DFT results

As measured, NaHg2 (P6/mmm) has a volume of 23.58 Å³/atom (diffraction) and a formation enthalpy of -75.32 kJ/mol (powder, calorimetry). Calculations on NaHg2 [P6/mmm] (compare: elements) with DFT-LDA yield a V0 (LDA) of 21.92 Å^3/atom and an energy of formation ΔEf (DFT-LDA) of -0.291 eV/atom.